- LaFeO3 (I4/mcm): r²SCAN+U net magnetization 0.00 Bohr magnetons per atom [experimental value: LaFeO3 (orthorhombic perovskite, Pnma): saturation moment per atom 0.0088 μB (single crystal, in a saturating field, weak ferromagnetic moment of canted antiferromagnet, bulk)]
- Rb2BaCrBr6 (P-1): r²SCAN+rVV10 D_calc 4.11 g/cm^3, energy above the convex hull of competing phases 34 meV atom⁻¹, E_coh per atom 3.50 eV/atom
- NiSiS (P2_13): DFT (PBE) B0 126 GPa
- RuVO4 (Cmmm), double counting: following, kelvin: 600: PBEsol+DMFT at 600 K, paramagnetic charge gap of the paramagnetic DMFT solution 0.0 eV, DMFT mass enhancement 1/Z 1.6, γ per formula unit (DMFT) 19.9 mJ/(mol K²), DMFT long-time local moment along one axis in the paramagnetic state, maximum over sites 0.5 μ_B, largest DMFT instantaneous local moment m_inst along the spin quantisation axis 1.51 μ_B
- Bi2Te3 (P-3m1): HSE06 hybrid DFT theoretical Eg^dir 0.87 eV [experimental value: Bi2Te3 (R-3m): smallest direct gap 0.18 eV]
- Nb3VS6 (P6_322): r²SCAN+rVV10 D_calc 4.94 g/cm^3, energy above the convex hull of competing phases -52 meV atom⁻¹, E_coh per atom 5.80 eV/atom, D(EF) 0.03 per eV per atom
- MnFe (P4/mmm): r2SCAN meta-GGA spontaneous volume magnetostriction ωs relative to the non-magnetic state 28.35 %, magnetic deformation proxy 5.26 %
- ReSiB (Pnma): the learned potential PET-MAD (at r²SCAN's structures) energy of formation ΔEf from a machine-learned interatomic potential -0.339 eV/atom, energy above the mixture or the other candidate (machine-learning potential) 86 meV atom⁻¹, P_MLIP (DFT cell) 0.8 GPa
- PdSO4 (C2/c): r2SCAN meta-GGA D_calc 3.95 g/cm^3, E_coh per atom 4.13 eV/atom
- CuSe2Br (P21/c): HSE06+D3 theoretical VBM–CBM gap 1.95 eV
- Li2V5O13 (P1): r²SCAN+U (remark: the magnetic order is undecided) net magnetization 0.05 Bohr magnetons per atom
- MnHf(BO3)2 (R-3): r²SCAN+U D_calc 5.65 g/cm^3, energy above the convex hull of competing phases -1 meV atom⁻¹
- TiFe2 (Fd-3m), no spin: DFT (PBE) mean atomic volume 12.2 A^3/atom [experimental value: TiFe2 (P63/mmc): volume 13.00 Å³/atom (diffraction)]
- K2Fe2Cr3O9 (P2): r²SCAN+U maximum local moment m_max 3.66 μ_B, μ_0M_s 0.00 T, absolute DOS spin polarization at EF 0.0 %, FM stabilisation energy against the most favourable competing order -117 meV per magnetic atom
- tetragonal LaOCl: HSE06 hybrid DFT theoretical VBM–CBM gap 5.65 eV
- α′-NaV2O5: HSE06 hybrid DFT theoretical Eg^dir 1.54 eV [experimental value: optical gap 0.9 eV (single crystal, 300 K, ellipsometry)]
- RbAg4Br5 (F-43m): HSEsol mean atomic volume 33.1 A^3/atom
- KTlO2 (R-3m): r2SCAN meta-GGA B0 85 GPa
- LiGaAsCl7 (P6_3mc): r²SCAN+D4 D_calc 2.37 g/cm^3, energy above the convex hull of competing phases 44 meV atom⁻¹
- Ca2As (I4/mmm): r2SCAN meta-GGA D_calc 3.14 g/cm^3, E_coh per atom 3.47 eV/atom, D(EF) 0.17 per eV per atom
- Na5AuAs2 (R-3m): r²SCAN+rVV10 mean atomic volume 22.9 A^3/atom
- tetragonal double perovskite Ba2HoTaO6: r2SCAN meta-GGA (remark: 4f moments left out) net magnetization 0.00 Bohr magnetons per atom
- Pr2CoPtO6 (P21/c): r²SCAN+U formation energy -2.41 eV/atom
- Sc2Ni6B (P4/mmm): r2SCAN meta-GGA net magnetization 0.04 Bohr magnetons per atom